At the HSE12s level, Pt10TaHf (No. 12) shows a calculated band gap E_g of 0.0 eV. According to DFT (r2SCAN), Ag4V3 (No. 191) (keeping the V3Pd4 lattice) has a bulk resistivity at room temperature of 47 μΩ-cm. At the HSEsol level, La3AlC (Pm-3m) shows a lowest zone-center optical phonon frequency (negative if imaginary) of -310.1 cm⁻¹. At the DFT-LDA level, Zn2Cd2MgTe5 (No. 160) shows a cell volume per atom of 31 Å³/atom. According to DFT (r2SCAN), TaSi (No. 62) (under uniaxial strain of +0.5% in the [001] direction) has an a-axis lattice constant of 6.397 Å, a b lattice parameter of 3.815 Å, a unit-cell edge length c of 4.976 Å, a D_calc of 11.43 g/cm³, a mean nearest-neighbour (NN) spacing of 2.499 Å and a shortest Ta–X distance (X in the first shell) of 2.585 Å. At the r2SCAN+D4+SOC level, Al3InP2Sb2 (No. 160) (+1% biaxial strain parallel to (0001)) shows a cell volume per atom of 26 Å³/atom. At the DFT (PBEsol) level, AlGa2YN4 (No. 82) (keeping the ScGa2AlN4 lattice) (remark: without LO-TO splitting) shows a highest Γ-point phonon frequency of 695 cm⁻¹. At the hybrid DFT (HSE06) level, Ca2Rh3As (R-3m) (-1% biaxial strain in the (0001) plane) shows a density of states within about 0.2 eV of the Fermi energy of 0.358 states/eV per atom, a strain energy per atom of 2.282 meV per atom and an average in-plane stress (tensile positive) of -2.289 GPa. According to GFN1-xTB (tight binding), Ga2InP2As (No. 119) (external pressure of 1.5 GPa) has a cell volume per atom of 23 Å³/atom. At the hybrid DFT (HSE06) level, RbCO3 (No. 167) (-1.2% biaxial strain parallel to (11-20)) shows a cell volume per atom of 21 Å³/atom. Experimentally, unstrained RbCO3 (P21/c) has a volume of 15.37 Å³/atom (diffraction). At the DFT-LDA level, TiGeO4 (I-4m2) (+2% biaxial strain in the (001) plane) shows a cell volume per atom of 11 Å³/atom. According to Stillinger-Weber (force field), Zn2STe (No. 160) (+3.6% shear deformation between [0001] and [1-100]) (remark: without LO-TO splitting) has a highest Γ-point phonon frequency of 448 cm⁻¹. At the hybrid DFT (HSE06) level, Ba6SiGeO2 (No. 44) (external pressure of 2 GPa) shows a calculated band gap E_g of 0.3 eV. At the rSCAN level, NiCuYP2 (No. 119) (keeping the CaCuNiP2 lattice) shows a calculated band gap E_g of 0.0 eV. According to HSE03, Zn2SrP2 (No. 139) has a calculated lowest direct bandgap of 1.193 eV. In the lab, Zn2SrP2 (P-3m1) shows a smallest direct gap of 1.89 eV (powder, diffuse reflectance). At the PET-OMat-S (machine-learned potential) level, PbZn6S6Se (No. 160) (remark: without LO-TO splitting) shows a highest Γ-point phonon frequency of 325 cm⁻¹.